EAM (force field) predicts that AlAg7 (P-1) (remark: without LO-TO splitting) has a top optical phonon of 225 cm⁻¹. MACE-MPA-0 (machine-learned potential) predicts that InLuC3N6 (R3) (remark: without LO-TO splitting) has a top optical phonon of 2137 cm⁻¹. GFN1-xTB (tight binding) gives Co3RuSi8 (Cmmm) (remark: without LO-TO splitting) a top optical phonon of 407 cm⁻¹. SevenNet-l3i5+D3(BJ) (machine-learned potential) predicts that BeRuSi (I4mm) (remark: without LO-TO splitting) has a top optical phonon of 540 cm⁻¹. MACE-MPA-0 (machine-learned potential) predicts that Ca2Sr2Sb2Te (I4/mmm) (remark: without LO-TO splitting) has a top optical phonon of 317 cm⁻¹. PBEsol predicts that Ru4NiSi5 (C2/m) (remark: without LO-TO splitting) has a top optical phonon of 355 cm⁻¹. MACE-MPA-0 (machine-learned potential) gives Pb7Se3Te4 (R3m) (remark: without LO-TO splitting) a top optical phonon of 164 cm⁻¹. MACE-MPA-0 (machine-learned potential) predicts that V2TaC (Cmcm) (remark: without LO-TO splitting) has a top optical phonon of 372 cm⁻¹. LDA predicts that Al2AsSb (R3m) (remark: without LO-TO splitting) has a top optical phonon of 370 cm⁻¹. HISS predicts that ZnCo (Pmmn) (remark: doubtful: it relaxed to a cell whose proportions differ from the given one's by over 8%; without LO-TO splitting) has a top optical phonon of 239 cm⁻¹. PET-OMat-S (machine-learned potential) gives Ni2PdHfSi4 (Pm) (remark: without LO-TO splitting) a top optical phonon of 428 cm⁻¹. LDA gives palladium(II) sulfide (P63/mmc) (+1% (0001) biaxial strain) (remark: without LO-TO splitting) a top optical phonon of 238 cm⁻¹. In experiments on unstrained PdS (tetragonal PdS, P42/m), the highest zone-centre phonon is 400.1 cm⁻¹ (ceramic, 10 K, Raman scattering). r2SCAN gives ordered K0.5Na0.5AlGe (P4mm) (at p = 2 GPa) (remark: without LO-TO splitting) a top optical phonon of 349 cm⁻¹. MACE-MPA-0 (machine-learned potential) gives ordered SnS0.25Te0.75 (R3m) (remark: without LO-TO splitting) a top optical phonon of 180 cm⁻¹. HSE06 predicts that Ti4N2O5 (I4cm) (with the lattice vectors of Zr4N2O5) (remark: without LO-TO splitting) has a top optical phonon of 803 cm⁻¹. r2SCAN+D3(BJ) gives C7H3F2N (P21/m) (at p = 2 GPa) (remark: without LO-TO splitting) a top optical phonon of 3269 cm⁻¹.